According to DFT-LDA, triclinic C$_{10}$H$_{4}$N$_{2}$S$_{2}$ in P$\bar{1}$ ((010) plane strained biaxially by -1%) has an electron effective mass m* of 2.23 m_e.
According to r2SCAN meta-GGA, monoclinic BaHfSb$_{2}$O$_{8}$ in C2/m has an electron effective mass m* of 0.48 m_e.
According to HSE06 hybrid DFT, rhombohedral SrCaS$_{2}$O$_{8}$ in R$\bar{3}$ (uniaxially strained by +0.8% along [0001]) has an electron effective mass m* of 0.48 m_e.
At the DFT-LDA level, monoclinic SrCaSb$_{4}$O$_{8}$ in Cm (remark: doubtful) shows an electron effective mass m* of 0.90 m_e.
Experiment gives InGaP2 (alloy, F-43m) an electron mass of 0.092 m_e (film, optically detected cyclotron resonance). At the DFT (PBEsol) level, trigonal InGaP$_{2}$ in P3m1 (+1.5% biaxial (0001) strain at constant perpendicular cell length) shows an electron effective mass m* of 0.07 m_e.
At the DFT (PBEsol) level, monoclinic Al$_{7}$P$_{2}$As$_{3}$Sb$_{2}$ in Cm (at the lattice parameters of Ga$_{7}$P$_{2}$As$_{3}$Sb$_{2}$) shows an electron effective mass m* of 0.33 m_e.
At the rev-vdW-DF2 level, rhombohedral Sc$_{2}$CF$_{2}$ in R$\bar{3}$m ([11$\bar{2}$0], [0001] shear strain component = +1.5%) (remark: doubtful: the result may have an error that comes from the set-up or the analysis) shows an electron effective mass m* of 0.66 m_e.
At the DFT (PBEsol) level, SrCa2TeN4 in Pmn21 shows an electron effective mass m* of 0.34 m_e.